First-principles data

Crystal	Symmetry	Case	Method	Remark	Result	observed
MnCo2Pd	P4mm	(110) surface, 7.8 Å film	DFT (PBE)	-	specific surface energy 1.82 J/m2	-
sphalerite-type cadmium(II) telluride	-	(110) surface, slab thickness = 7.0 Å	vdW-DF-C09	-	specific surface energy 0.43 J/m2	-
WGeSi	Cmcm	(100) surface, 4.6 Å film	DFT (PBEsol)	-	work function φ 4.59 eV	-
Li5NCl2	R-3m	(11-20) surface, slab thickness = 9.0 Å	DFT (PBEsol)	-	specific surface energy 0.53 J/m2	-
Ge3Si2C	P3m1	neutral Si-on-C antisite, 24-atom cell, from the pure elements	MACE-MPA-0 (machine-learned potential)	-	E_form -1.55 eV	-
calcium cadmium phosphide (CaCd2P2)	P-3m1	aluminum incorporated on the cadmium sublattice (Al(Cd)), sublattice concentration 1/12	HSE03	doubtful	net spin magnetisation per cell 0.500 μ_B; maximum spin magnetic moment on a single atom 0.022 μ_B	-
TiMo3C3N	P3m1	-	DFT (PBEsol)	-	crystal density 7.882 g/cm³; average nearest-neighbor distance 2.151 Å; lattice constant a 2.892 Å; unit-cell parameter c 11.22 Å; mean interatomic distance between nitrogen and its 6 nearest neighbouring atoms 2.191 Å; mean interatomic distance between carbon and its 6 nearest neighbouring atoms 2.178 Å	-
Fe2AlB2 MAB phase	-	-	PET-OMat-S (machine-learned potential)	-	average volume per atom 9.0 Å^3/atom	volume 9.28 Å³/atom (diffraction)
YB6 (yttrium hexaboride)	Pm-3m	(111) surface, slab thickness = 11.7 Å	PBE+rVV10L	doubtful: it includes the strain energy of another functional's geometry	specific surface energy 1.63 J/m2	-
zinc-blende iron mononitride	F-43m	(110) surface, slab thickness = 7.4 Å	SevenNet-0 (machine-learned potential)	-	specific surface energy 1.08 J/m2	-
zinc-blende aluminum monophosphide	-	-	DFT-LDA	-	εs 10.5	static permittivity 9.8 (300 K)
Li8SbAsV2O12	C2	-	PET-OMat-S (machine-learned potential)	not the ground state	average volume per atom 9.4 Å^3/atom	-